How well do first-principles methods describe PbSiO3 (P2/c)?

### Bulk modulus
| source | value | notes |
|---|---|---|
| r2SCAN+rVV10 | 55 GPa | calculated |
| lab | 52 GPa | synchrotron X-ray diffraction in a diamond anvil cell with helium |

### Density
| source | value | notes |
|---|---|---|
| r2SCAN+rVV10 | 6.45 g/cm³ | calculated |
| r2SCAN0 | 6.35 g/cm³ | calculated |
| r2SCAN meta-GGA | 6.29 g/cm³ | calculated |
| DFT (PBEsol) | 6.321 g/cm³ | calculated |
| HSE06 hybrid DFT | 6.14 g/cm³ | calculated |
| lab | 6.49 g/cm³ | crystalline |
| lab | 6.32 g/cm³ | alamosite, calculated from unit cell, X-ray |
| lab | 6488 kg/m³, or 6.488 g/cm³ | alamosite |

### Formation energy
| source | value | notes |
|---|---|---|
| r2SCAN0 | -2.395 eV/atom | calculated |
| DFT (PBE) | -2.159 eV/atom | calculated |
| revPBE | -2.038 eV/atom | calculated |
| vdW-DF-cx | -2.226 eV/atom | calculated |
| SevenNet-0 (machine-learned potential) | -2.219 eV/atom | calculated |
| PET-MAD (a learned potential that was trained on r2SCAN), at its own relaxed structure and not DFT's | -2.376 eV/atom | calculated |
| MS2 | -2.165 eV/atom | calculated |
| DFT (PBEsol) | -2.211 eV/atom | calculated |
| HSE06 hybrid DFT | -2.228 eV/atom | calculated |
| r2SCAN meta-GGA | -2.371 eV/atom | calculated |
| DFT-LDA | -2.446 eV/atom | calculated |
| PBE0 | -2.243 eV/atom | calculated |
| rev-vdW-DF2 | -2.272 eV/atom | calculated |
| SCAN+rVV10 | -2.413 eV/atom | calculated |
| lab | -273.83 kcal/mol, or -2.3749 eV/atom | formation enthalpy, alamosite |
| lab | -273.5 kcal/mol, or -2.372 eV/atom | formation enthalpy, alamosite |
| lab | -1144.9 kJ/mol, or -2.3732 eV/atom | formation enthalpy, alamosite, 298.15 K |

### Volume
| source | value | notes |
|---|---|---|
| rVV10 | 15.2 Å³/atom | calculated |
| vdW-DF-cx | 14.79 Å³/atom | calculated |
| MACE-MPA-0 (a learned potential that was trained on PBE), at its own relaxed structure and not DFT's | 15.65 Å³/atom | calculated |
| HSE06+D3 | 14.52 Å³/atom | calculated |
| PBE0 | 15.28 Å³/atom | calculated |
| r2SCAN+rVV10 | 14.59 Å³/atom | calculated |
| SCAN+rVV10 | 14.57 Å³/atom | calculated |
| DFT (PBEsol) | 14.88 Å³/atom | calculated |
| r2SCAN+D3 | 14.67 Å³/atom | calculated |
| DFT-LDA | 14.21 Å³/atom | calculated |
| PET-OMATPES (a learned potential that was trained on r2SCAN), at its own relaxed structure and not DFT's | 14.94 Å³/atom | calculated |
| r2SCAN meta-GGA | 14.97 Å³/atom | calculated |
| HSEsol | 14.7 Å³/atom | calculated |
| DFT (PBE) | 15.74 Å³/atom | calculated |
| lab | 14.93 Å³/atom | diffraction |
| lab | 14.79 Å³/atom | diffraction |